PBE predicts that InPS$_{4}$ (space group I-4, #82) has a V/N of 26.1 Å³/atom. Experiment gives it a volume of 23.87 Å³/atom (diffraction).

SCAN predicts that TiSi (space group P4/nmm, #129) has a DOS within ~0.2 eV of E$_{F}$ of 0.968 states/eV per atom.

PBEsol gives IrPtNi$_{2}$Si$_{4}$ (space group Pm, #6) (biaxial ε$_{∥}$ = +2.4%, (100) plane) a unit cell dimension a of 5.140 Å, a lattice constant b of 3.531 Å, a c-axis lattice parameter of 6.022 Å, a density ρ of 9.372 g/cm³, an average distance from each atom to its closest neighbor of 2.355 Å and a minimum distance from Ni to its nearest neighbors of 2.299 Å.

rSCAN predicts that Ba$_{2}$TiSnO$_{6}$ (space group P4/mmm, #123) (remark: doubtful: it includes the strain energy of another functional's geometry) has a ΔE$_{f}$ of -2.95 eV atom⁻¹.

r²SCAN gives PdNi$_{3}$Ge$_{4}$ (space group Pm, #6) (remark: doubtful: it includes the strain energy of another functional's geometry) a ΔE$_{f}$ of -0.29 eV atom⁻¹.

PET-MAD-S 1.6 (machine-learned potential) gives InAl$_{5}$As$_{2}$Sb$_{4}$ (space group P3m1, #156) a Voigt–Reuss–Hill shear modulus of 28.18 GPa, a Hill Young's modulus E$_{H}$ of 71.96 GPa, an elastic tensor component C$_{11}$ of 95.18 GPa, an elastic tensor component C$_{12}$ of 35.25 GPa, an elastic tensor component C$_{13}$ of 28.82 GPa and an elastic tensor component C$_{33}$ of 107.0 GPa.

PET-OMAD-S (machine-learned potential) predicts that ordered In$_{0.4}$Ga$_{0.4}$Al$_{0.2}$N (space group C222, #21) has a ΔE$_{f}$ of -0.50 eV atom⁻¹.

MACE-MPA-0+D3(BJ) (machine-learned potential) predicts that Pb$_{3}$HfTi$_{2}$O$_{9}$ (space group Cmmm, #65) (external pressure of 4 GPa) has a V/N of 12.7 Å³/atom.

LDA predicts that Y$_{3}$TlZnP$_{4}$ (space group P-43m, #215) (external pressure of 1 GPa) has a V/N of 27.6 Å³/atom.

PBE predicts that WTiO4 (space group Cmmm) (-1.5% biaxial strain in the (100) plane) has a V/N of 10.8 Å³/atom.

PBE predicts that Na2TaNbO6 (space group R3) (+0.5% uniaxial strain along [0001]) has a calculated band-gap energy of 2.74 eV.

MACE-MPA-0 (machine-learned potential) gives TiMoN$_{2}$ (space group P-6m2, #187) an incompressibility of 266 GPa.

rSCAN gives LiIrF6 (space group R-3) a DOS within ~0.2 eV of E$_{F}$ of 0.657 states/eV per atom, a spin polarization near the Fermi level of -100 % and a largest local magnetic moment (spin contribution) of 1.306 Bohr magnetons.

LDA predicts that TaTiSi$_{2}$ (space group Pmmm, #47) has a DOS within ~0.2 eV of E$_{F}$ of 0.555 states/eV per atom and a Fermi-surface average of v$_{F}$ of 4.943 10⁵ m/s.

MACE-MPA-0 (machine-learned potential) predicts that Al3PAs2 (space group P3m1) has a Voigt–Reuss–Hill shear modulus of 37.59 GPa, a Hill Young's modulus E$_{H}$ of 98.77 GPa, an elastic tensor component C$_{11}$ of 147.1 GPa, an elastic tensor component C$_{12}$ of 63.33 GPa, an elastic tensor component C$_{13}$ of 54.33 GPa and an elastic tensor component C$_{33}$ of 157.1 GPa.

SevenNet-0 (machine-learned potential) gives R8 Si (space group R-3, #148) (biaxial ε$_{∥}$ = -0.5%, (0001) plane) a V/N of 18.2 Å³/atom. In experiments on unstrained Si (Fd-3m), the volume is 20.02 Å³/atom (298 K, diffraction).